Simulation summary

compound  space group  system  expt.  theory  volume [Å³ per atom]
GeSe$_{3}$Zn  No. 148  -  -  r²SCAN  23.4
hexagonal-diamond germanium  No. 194  -1% [1$\bar{1}$00] uniaxial strain  unstrained Ge (Fd-3m): volume = 22.64 Å³/atom (298 K, diffraction)  vdW-DF3-opt2  23.0
carbon dioxide  No. 62  under 1 GPa  CO2 (Pa-3) at ambient pressure: volume = 14.82 Å³/atom (150 K, diffraction)  r2SCAN+D3(BJ)  12.9
Br$_{6}$Pb$_{2}$V  No. 12  -  -  rVV10  30.1
NaNCO  R3m  at 10 GPa  NaNCO (R3m) at ambient pressure: volume = 13.93 Å³/atom (diffraction)  LDA  10.7
Cu$_{4}$PdY  No. 160  -  -  PBEsol  14.6
Zn2Sn2P3Sb  C2  -  -  r²SCAN  24.6
HfSeTe  P3m1  +1.2% uniaxial strain along [11-20]  -  rVV10  28.6